Computed values

compound, symmetry, case, experiment, functional, remark, result
As2O3, "R3m, rhombohedral", -2% strain applied along the [1-100] axis, "unstrained As2O3 (monoclinic, P21/c): band gap 4.0 eV", DFT-LDA, doubtful: it relaxed to a cell whose proportions differ from the given one's by over 8%, calculated smallest valence-to-conduction band gap at the same k-point 2.340 eV
PtV2Te6, "C2/m, monoclinic", -, -, r²SCAN+D3(BJ), -, lattice constant a 13.84 Å; lattice parameter b 3.708 Å; unit cell dimension c 8.951 Å; density ρ 7.925 g/cm³; mean nearest-neighbour (NN) spacing 2.653 Å; β (conventional cell) 104.2 degrees
NpSbSe, P4/nmm, -, -, HSE, -, cell volume per atom 26.2 Å³/atom
MgCdZnHgS4, Pmm2, -, -, GGA-PBEsol, -, calculated smallest valence-to-conduction band gap at the same k-point 0.996 eV
V7Cr6, "R-3m, rhombohedral", "(0001) biaxial strain, ε = +3%", -, GGA-PBEsol, -, cell volume per atom 12.8 Å³/atom
LaNi2S4, I41/a, no spin, -, PBEsol+U, doubtful: it includes the strain energy of another functional's geometry, energy with respect to the ferromagnetically initialized state 2.90 meV per Ni atom
LaNi4Ag, "F-43m, cubic", -, -, PET-OMat-S (machine-learned potential), -, vL (polycrystal) 4.484 km s⁻¹; transverse elastic wave velocity in the polycrystal 2.216 km s⁻¹; elastic Debye temperature θD 299.9 K
CdC2N2S2, "C2/c, monoclinic", same cell size and shape as CaC2N2S2, -, GGA-PBEsol, doubtful, directional harmonic mean hole mass ⟨1/mh*⟩⁻¹ 1.242 mₑ
Sb4As2TeS3, "Cm, monoclinic", "+1.6% uniaxial deformation along [010], cell otherwise fixed", -, rev-vdW-DF2, -, energy relative to the unstrained structure 1.599 meV per atom; longitudinal stress in uniaxial tension (+) or compression (−) 1.270 GPa
RbAlBiH, "R3m, rhombohedral", -, -, HSE12s, -, calculated Eg 1.27 eV
TiAg, "P4/mmm, tetragonal", -, volume 17.17 Å³/atom (diffraction), EAM (force field), -, cell volume per atom 17.7 Å³/atom
Cu3Au-type VPt3, -, pressurized to 1.5 GPa, "VPt3 (phase not stated) at ambient pressure: ordered moment 1 μB (for V, 1.7 K, atomically ordered)", DFT-LDA, -, "near-Fermi-level density of states (DOS, window half-width ≈ 0.2 eV) 1.077 states/eV per atom; spin polarisation in the vicinity of the Fermi level 74.59 %; maximum site-projected spin moment 1.258 Bohr magnetons"
NiVO4, "Imma, orthorhombic", "(001) biaxial strain, ε = -2.4%", -, r²SCAN, -, lattice constant a 5.563 Å; lattice parameter b 5.973 Å; unit cell dimension c 6.816 Å; density ρ 5.092 g/cm³; mean nearest-neighbour (NN) spacing 1.758 Å; minimum first-shell distance around Ni 1.828 Å
MgBeMn2Te4, Cm, +3% uniaxial strain along [010], -, GGA-PBEsol, -, CBM effective mass 2.88 mₑ
C4Br6, "R-3m, rhombohedral", pressurized to 4.5 GPa, -, HSE06+D3, -, calculated Eg 3.31 eV
Ta3Si4Ge2, "C2, monoclinic", -, -, rSCAN, -, "near-Fermi-level density of states (DOS, window half-width ≈ 0.2 eV) 0.344 states/eV per atom"
CsCl-type MnPd, -, "(111) biaxial strain, ε = -3%", -, MS1, not the ground state; doubtful, Fermi velocity averaged over the Fermi surface 5.649 10⁵ m/s
wolframite-type ScTaO4, P2/c, -1.2% uniaxial strain along [010], -, HSE, -, maximum distance from Ta to its first-shell neighbors 2.122 Å
Sc2InS, "P6_3/mmc, hexagonal", -, -, r²SCAN, -, density ρ 4.677 g/cm³; mean nearest-neighbour (NN) spacing 2.683 Å; lattice constant a 3.582 Å; unit cell dimension c 15.13 Å; average distance from the S site to its 6 nearest neighbors 2.547 Å
La2Y3LuO9, P3m1, "+1.6% biaxial strain in the (10-10) plane, other dimensions held", -, HSE, -, "calculated smallest valence-to-conduction band gap at the same k-point 5.579 eV; energy relative to the unstrained structure 6.056 meV per atom; average in-plane normal stress (+ tensile, − compressive) 4.335 GPa"
TiMoCN, "R3m, rhombohedral", -, -, r²SCAN, -, cell volume per atom 10.0 Å³/atom
IrMn3Ag2, Pm, -, -, r²SCAN, -, cell volume per atom 15.6 Å³/atom
LuAgS2, "I4_1md, tetragonal", pressurized to 6 GPa, -, HSE, -, lattice constant a 5.279 Å; unit cell dimension c 11.31 Å; density ρ 7.309 g/cm³; mean nearest-neighbour (NN) spacing 2.632 Å; minimum first-shell distance around Lu 2.624 Å; maximum distance from Lu to its first-shell neighbors 2.648 Å
SnGe9, I-4m2, -, "Ge0.9Sn0.1 (alloy, Fd-3m): smallest direct gap 0.53 eV (film, 59 nm, 82 K, photovoltage spectroscopy)", r²SCAN, -, calculated Eg 0.00 eV